SG4 gives SrMg₅P₄ (space group #164) a static εr of 17.2.

r2SCAN predicts that LaBiO₄ (space group #15) has a static εr of 17.3.

PBEsol predicts that Cd2ZnTe3 (space group Cmc21) (remark: doubtful) has a static εr of 11.4.

r2SCAN predicts that scheelite-type yttrium vanadate has a static εr of 15.6. As measured, YVO4 (I41/amd) has a static permittivity of 11.03 (polycrystal, microwave TE01δ resonator).

PBEsol gives Hf₂SnTiO₈ (space group #35) (remark: doubtful: two programs disagree under PBEsol) a static εr of 42.0.

r2SCAN+D3(BJ) gives CaZn₂WO₆ (space group #146) a static εr of 19.6.

PBEsol gives magnesium fluorozirconate (MgZrF₆) (space group #225) a static εr of 5.6.

PBEsol predicts that Be₂Cd₂ZnHgS₆ (space group #8) (+1.5% shear strain between [100] and [010]) (remark: doubtful) has a static εr of 10.8.

PBEsol predicts that Mg₂CdZnSe₄ (space group #115) has a static εr of 8.8.

r2SCAN gives SrCaZn₂Cl₈ (space group #82) (+5.4% shear strain between [001] and [110]) a static εr of 8.9.

r2SCAN gives ZrPd₂O₆ (space group #162) (+1% uniaxial strain along [1-100]) a static εr of 23.1.

r2SCAN gives Sr₆As₃I₂Cl (space group #12) a static εr of 14.6.

r2SCAN gives CdLuAlSe3Te (space group P1) a static εr of 8.6.

r2SCAN predicts that zinc(II) sulfide (ZnS) (space group #186) (at 5 GPa) has a static εr of 7.9. As measured, ZnS (F-43m) at ambient pressure has a static permittivity of 8.9 (300 K, oscillator fit to infrared reflectivity).

PBEsol gives BaCaMgTe₃ (space group #63) (-3% biaxial strain in the (100) plane) (remark: doubtful) a static εr of 13.1.

GAM predicts that InAl₄P₄Sb (space group #160) (remark: doubtful) has a static εr of 11.2.